Computed values

Calculations on a sheet of MoSe2 with r²SCAN yield an average in-plane Young's modulus Y2D of 109.6 N/m. Calculations on KTlBr2 (space group P-3m1) with HSE03 yield a computed band gap Eg of 3.9 eV. Calculations on YSc2InN4 (space group I4/mmm, No. 139) with PET-MAD-S 1.6+D3(BJ) (machine-learned potential) yield a volume per atom of 12 Å3/atom. Calculations on ε-InSe (space group P-6m2, No. 187) with PET-OMat-S+D3(BJ) (machine-learned potential) yield a polycrystalline shear modulus in the Voigt-Reuss-Hill approximation of 14.90 GPa, an E_Hill of 38.19 GPa, an elastic modulus C11 of 62.87 GPa, an elastic modulus C12 of 23.52 GPa, an elastic modulus C13 of 14.41 GPa and an elastic modulus C33 of 40.76 GPa. With r2SCAN0, we obtain for Y2ScInN4 (space group C2/m, No. 12) (ε_[001] = +2.4%, uniaxial) a computed band gap Eg of 2.9 eV. Calculations on SnSi4Ge5 (space group R3m, No. 160) ((10-10)-plane biaxial strain: -0.5%) with GFN1-xTB (tight binding) yield a strain energy Es of 0.492 meV per atom and a direction-averaged in-plane stress σip (positive for tension) of -0.652 GPa. With GGA-PBEsol, we obtain for CaCH2O3Cl (space group C2/m) (+1% biaxial strain in the (001) plane) a computed minimum direct band gap of 3.664 eV. Calculations on Sn2SO5 (space group C2/m) (on the lattice of Pb2SO5) with HSE06@PBE yield a computed band gap Eg of 3.8 eV. Calculations on LaYAl2O6 (space group P4/mmm, No. 123) ((001)-plane biaxial strain: -1.5%) with MACE-MPA-0 (machine-learned potential) yield a strain energy Es of 6.004 meV per atom and a direction-averaged in-plane stress σip (positive for tension) of -6.085 GPa. With SCAN, we obtain for CuIn4AuSn4 (space group C2) (+1.5% biaxial strain in the (001) plane) (remark: doubtful: the k-mesh, or the interpolation on it, may be too coarse) a DOS within ~0.2 eV of EF of 0.365 states/eV per atom. With mBJ, we obtain for Hf3ZrO8 (space group P-4m2) (+1.6% biaxial strain in the (100) plane) a computed band gap Eg of 5.4 eV. Calculations on RuCo3NiSi10 (space group Imm2) with r²SCAN yield a DOS within ~0.4 eV of EF of 0.334 states/eV per atom. With r²SCAN, we obtain for AgCuPdSb (space group F-43m, No. 216) (in the AgCuPdAl lattice) an avg. NN distance rNN of 2.648 Å and an average distance from the Sb site to its 8 nearest neighbors of 2.648 Å. Calculations on Bi5AsSe3Te3 (space group P3m1, No. 156) (ε_biax = +3% in the (0001) plane, all other strains zero) with HSE (remark: doubtful: the k-points may have missed a band edge, or a crossing of bands) yield a computed band gap Eg of 0.3 eV. Calculations on Sc4InGaN6 (space group C2/m, No. 12) with DFT-LDA yield a computed band gap Eg of 0.9 eV. Calculations on CuPt-ordered InGaSb2 (space group R3m) with optB86b-vdW (remark: doubtful: it includes the strain energy of another functional's geometry) yield an energy relative to the Cm phase of -72.40 meV per atom. With SevenNet-l3i5 (machine-learned potential), we obtain for Pb2HfSnO6 (space group I4/m, No. 87) ((100)-plane biaxial strain: -1.6%) a strain energy Es of 6.289 meV per atom and a direction-averaged in-plane stress σip (positive for tension) of -4.559 GPa. With optB86b-vdW, we obtain for VSnSe4 (space group P2/m, No. 10) (remark: doubtful: it includes the strain energy of another functional's geometry) a formation energy from the elements of -0.5 eV/atom. Calculations on HfZr3TiN5 (space group Cm, No. 8) (ε_[001] = +2.4%, uniaxial) with GGA-PBE yield a DOS within ~0.2 eV of EF of 0.362 states/eV per atom. Calculations on TiTa (space group Cmmm, No. 65) (ε_[100] = -0.8%, uniaxial) with EAM (force field) yield a strain energy Es of 0.235 meV per atom and an applied uniaxial stress (σ > 0 for tension) of -0.521 GPa. With GFN1-xTB (tight binding), we obtain for BiTe (space group P-3m1) (-0.8% biaxial strain in the (0001) plane) a strain energy Es of 0.610 meV per atom and a direction-averaged in-plane stress σip (positive for tension) of -0.411 GPa. With GGA-PBE, we obtain for V6O13 (space group C2/m) (-1% biaxial strain in the (001) plane) a lattice parameter a of 11.82 Å, a lattice parameter b of 3.643 Å, a lattice parameter c of 10.36 Å, a crystallographic density Dx of 3.891 g cm⁻³, an avg. NN distance rNN of 1.754 Å and a shortest O nearest-neighbour distance of 1.642 Å. Experimentally, V6O13 (C2/m) has a = 11.922, b = 3.68, c = 10.138 Å (on the paper's own axes). Experimentally, unstrained V6O13 (C2/m) has a density of 3.91 g/cm³. Calculations on 3C-GeC (ε_biax = +3% in the (001) plane, all other strains zero) with PBE0@PBE yield a computed minimum direct band gap of 4.437 eV. With MACE-MPA-0 (machine-learned potential), we obtain for Hf2Zr3Se10 (space group I4/mmm) a volume per atom of 24 Å3/atom. Calculations on 2H-SiC (space group P63mc) (-0.75% uniaxial strain along [11-20]) with rev-vdW-DF2 yield an effective mass of electrons of 0.35 m_0. In experiments on unstrained SiC (phase not stated), the electron mass is 0.6 m_e. Calculations on RuCo2Cu (space group Imm2) with GGA-PBE yield a DOS within ~0.2 eV of EF of 1.227 states/eV per atom, an average Fermi velocity of 2.211 10⁵ m/s, a spin polarization near EF of -11.10 % and a maximum spin magnetic moment on a single atom of 1.418 μB. With r²SCAN, we obtain for Sc3GaN4 (space group C2/m, No. 12) an average distance from the Ga site to its 6 nearest neighbors of 2.201 Å. With MACE-MPA-0 (machine-learned potential), we obtain for MgSn2ZnO4 (space group Pm, No. 6) a volume per atom of 16 Å3/atom. With WC, we obtain for an isolated sheet of WSSe a computed minimum direct band gap of 1.808 eV. With DFT-LDA, we obtain for Cd4Se3S (space group Pm-3m, No. 221) (ε_biax = +2% in the (001) plane, all other strains zero) a computed band gap Eg of 0.0 eV. Calculations on ZrO2 (space group P42/nmc) (at 6 GPa) with HSE03 yield a computed minimum direct band gap of 5.591 eV. When ZrO2 (tetragonal, P42/nmc) is measured, the smallest direct gap is 5.87 eV (film, nanostructure, 5 nm layers in Al2O3 nanolaminate, Al2O3 absorption subtracted, optical transmission and reflection). With GGA-PBE, we obtain for GeSi3 (space group P3m1) (remark: without LO-TO splitting) a highest phonon wavenumber at q = 0 (without LO–TO splitting) of 484 1/cm. In experiments on Si0.75Ge0.25 (diamond-type random alloy, Fd-3m), the highest zone-centre phonon is 502 cm⁻¹ (film, 300 K, Raman scattering).